{"compound": "NiWO4 (nickel tungstate)", "space_group": "P2/c", "system": "uniaxial strain ε = +1% along [100]", "experiment": "unstrained NiWO4 (P2/c): ordered moment 2.25 μB (single crystal, for Ni, single-crystal neutron diffraction)", "method": "LDA+U", "remark": "not the ground state", "highest spin moment of any atom [μ_B]": 1.777}
{"compound": "K3B2V3O12", "space_group": "P-62m", "method": "r2SCAN", "highest spin moment of any atom [μ_B]": 0.000}
{"compound": "Sn2TiNbO6", "space_group": "P4/mmm", "method": "LDA", "remark": "doubtful", "highest spin moment of any atom [μ_B]": 0.000}
{"compound": "Rb2MnTe2", "space_group": "Ibam", "system": "ε_biax = -1.5% in the (001) plane", "method": "PBEsol+U", "highest spin moment of any atom [μ_B]": 4.497}
{"compound": "VNi4Ga", "space_group": "P6_3mc", "method": "PBE", "highest spin moment of any atom [μ_B]": 0.970}
{"compound": "CoZnGeO4", "space_group": "Pnma", "method": "r2SCAN", "highest spin moment of any atom [μ_B]": 2.700}
{"compound": "La2V6Co11", "space_group": "R-3m", "method": "PBE", "highest spin moment of any atom [μ_B]": 1.670}
{"compound": "Mn2SSe", "space_group": "P-6m2", "system": "uniaxial strain ε = +2% along [1-100]", "method": "HSE03", "highest spin moment of any atom [μ_B]": 4.286}
{"compound": "Ba4AlFeNb2O12", "space_group": "Amm2", "system": "uniaxial strain ε = +3% along [010]", "method": "vdW-DF-cx", "highest spin moment of any atom [μ_B]": 3.898}
{"compound": "CdCl2-type nickel chloride", "experiment": "ordered moment 2.11 μB (for Ni)", "method": "LDA (VWN)", "highest spin moment of any atom [μ_B]": 1.414}
{"compound": "Y2CoTiO6", "space_group": "P21/c", "method": "r2SCAN", "highest spin moment of any atom [μ_B]": 2.560}
{"compound": "FePO3", "space_group": "R3m", "method": "mBJ", "highest spin moment of any atom [μ_B]": 4.071}